r²SCAN run on VPt₈ (space group No. 139) (remark: the magnetic order is undecided) finished: largest local moment = 0.58 Bohr magnetons, volume magnetization μ_0M = 0.01 T, abs(P(E_F)) = 13 %, lowest energy among non-FM spin configurations, referenced to FM = 2 meV per magnetic atom
AFQMC on the volume (with the RPA's size correction) run on scheelite-type CaZnF₄ finished: B_0 (AFQMC) = 76.2 GPa, AFQMC equilibrium volume = 12.70 Å³ per atom, volume correction ΔV/V from AFQMC = 2.0 %; vs experimental value: volume 13.00 Å³/atom (diffraction)
r²SCAN run on Fe₃Ir₂(112̄) slab (space group No. 12) finished: specific surface energy = 2.2 J/m2
r2SCAN+rVV10 run on realgar (tetraarsenic tetrasulfide), (111)-oriented surface finished: specific surface energy = 0.2 J/m2
r2SCAN+rVV10 run on Hg₂P₂O₇·2H₂O(110) slab (space group No. 2) finished: ionization potential = 7.5 eV
GGA-PBEsol run on Th2NbB6C3 (space group P6/mmm) finished: compression modulus = 224 GPa
r²SCAN run on B3 magnesium telluride finished: elastic shear modulus = 14 GPa, Young's modulus = 36 GPa
r2SCAN+rVV10 run on ZrTeSe (space group No. 156) finished: magnetic moment per atom = 0.0 μ_B/atom
GGA-PBEsol run on ThSi (space group Pnma) finished: compression modulus = 102 GPa
diffusion Monte Carlo on cohesion (with LDA's fixed nodes) run on beta-potassium silanide finished: DMC cohesive energy = 2.73 eV atom⁻¹
r2SCAN+rVV10 run on 1T-GeS2 (space group P-3m1) finished: magnetic moment per atom = 0.0 μ_B/atom
r²SCAN run on BiMgO₃ (space group No. 146) finished: calculated band gap = 1.2 eV
r2SCAN+rVV10 run on ordered Mg₀.₅Hg₀.₅Se (space group No. 31) finished: heat of formation = -0.8 eV atom⁻¹
the RPA on the volume (on r2SCAN's orbitals) run on CuGa₂AsTe₂ (space group No. 119) finished: V_0 (RPA) = 25.63 Å³ per atom
r²SCAN run on monoclinic sodium yttrium chloride finished: mean atomic volume = 25 Å³ per atom; vs experimental value: volume 25.23 Å³/atom (293 K, diffraction)
r2SCAN+rVV10 run on KInSe₂(101) slab (space group No. 122) finished: specific surface energy = 0.4 J/m2
HSE run on Zn₂Si₂AsP₃ (space group No. 5) finished: calculated band gap = 1.9 eV
r²SCAN run on BaLa2PtO5 (space group P4/mbm) finished: density ρ = 8.08 g/cm3, formation energy ΔE_cp relative to the most competing phases = -41 meV per atom, cohesive energy = 6.21 eV atom⁻¹
r²SCAN run on MgAuGa (space group No. 189) finished: heat of formation = -0.4 eV atom⁻¹
r²SCAN run on Ta₂V₃B₆ (space group No. 65) finished: mean atomic volume = 10 Å³ per atom
r²SCAN run on Fe₃Sn₇ (space group No. 229) finished: largest local moment = 2.57 Bohr magnetons, volume magnetization μ_0M = 0.00 T, abs(P(E_F)) = 0.00 %, lowest energy among non-FM spin configurations, referenced to FM = -30 meV per magnetic atom
diffusion Monte Carlo on cohesion (with LDA's fixed nodes, against r2SCAN) run on alpha-quartz silica (space group No. 154) finished: change in cohesive energy on going from DFT to diffusion QMC = 0.05 eV atom⁻¹
r2SCAN+rVV10 run on (HI)(I2) (space group P21/c) finished: mean atomic volume = 36 Å³ per atom
r2SCAN+U run on iron vanadate (FeVO₄) (space group No. 109) finished: magnetic moment per atom = 0.0 μ_B/atom